Crystal	Space group	System	Theory	Remark	Result	measured
BaGe3	#194	-	PET-OMAD-S (machine-learned potential)	-	atomic volume 25 A^3/atom	-
InGaAlSb2As	Pm	neutral Sb-on-Ga antisite (site 1 of 2), 24-atom cell, from the pure elements	r2SCAN	doubtful	formation energy 1.9 eV	-
AuCoAs2	P-3m1	(10-10) surface, 10.0 Å film	PBE	-	DOS within ~0.2 eV of EF 0.654 states/eV per atom	-
Li2AgSn2(001) slab	#141	5.0 Å thin film	PBEsol	-	specific surface energy 1.0 J m-2	-
MgZn2O3	Cm	-	RPBE	-	calculated largest spacing between adjacent energy levels near the Fermi level 1.487 eV; calculated HOMO-LUMO gap 1.487 eV	MgZn2O3 (alloy, P63mc): band gap 3.99 eV (film, optical transmission)
ZrTiGe2Si2	#5	-	PBE	doubtful: it includes the strain energy of another functional's geometry	formation energy per atom -0.5 eV/atom	-
KAu4Sn2	#140	rubidium incorporated on the potassium sublattice, substituted fraction x = 1/4	r2SCAN	doubtful	DOS within ~0.4 eV of EF 0.328 states/eV per atom	-
ScVTe10	#38	-	PBE+D3(BJ)	-	DOS within ~0.4 eV of EF 0.352 states/eV per atom; DOS spin polarization near EF 25.23 %; largest single-site spin moment (m_max) 1.059 Bohr magnetons	-